{"formula": "Zr4I5Br3", "sg": "Pm", "xc": "r2SCAN with spin-orbit coupling", "E_g (r2SCAN+SOC) [eV]": 0.27}
{"formula": "Rb2ZnSiO4", "sg": "I-4", "xc": "r2SCANh", "volume [Å³ per atom]": 15}
{"formula": "monoclinic LaLuF6", "sg": "C2/m", "xc": "r2SCAN", "D_calc [g/cm3]": 7.03, "energy relative to competing phases [meV per atom]": 65, "cohesive energy per atom [eV per atom]": 6.08}
{"formula": "cubic NH4Cl", "sg": "F-43m", "xc": "PBE", "volume [Å³ per atom]": 17}
{"formula": "tetragonal TlAlF4", "sg": "P4/mbm", "measured": "TlAlF4 (P4/mmm): volume 14.23 Å³/atom (diffraction)", "xc": "r2SCAN", "volume [Å³ per atom]": 14}
{"formula": "tetragonal Sr2TiMoO6", "sg": "I4/m", "xc": "r2SCAN+U", "largest local moment [μ_B]": 1.02, "μ_0M_s [T]": 0.00, "ferromagnetic stabilization energy relative to the lowest competing magnetic order [meV per magnetic atom]": -51}
{"formula": "C4S4Cl2", "sg": "P1", "xc": "HSE06", "calculated direct band gap [eV]": 1.25}
{"formula": "orthorhombic Ag2CdO4", "sg": "Pbcm", "xc": "r2SCAN", "volume [Å³ per atom]": 13}